Formula & Symmetry & measured & Functional & Result \\
\hline
monoclinic Cr$_{5}$Na$_{3}$O$_{8}$ & #10 & - & r2SCAN+U & formation energy -2.09 eV/atom \\
Cs3Co2O5 & C2/m & - & r2SCAN+U & volume 20.8 Å³/atom \\
hexagonal Lu$_{2}$O$_{6}$ & #194 & - & HSE06 hybrid DFT & calculated band gap 4.49 eV \\
monoclinic sodium manganese dioxide (NaMnO$_{2}$) & #14 & NaMnO2 (C2/m): volume = 10.70 Å³/atom (diffraction) & r2SCAN meta-GGA & volume 10.6 Å³/atom \\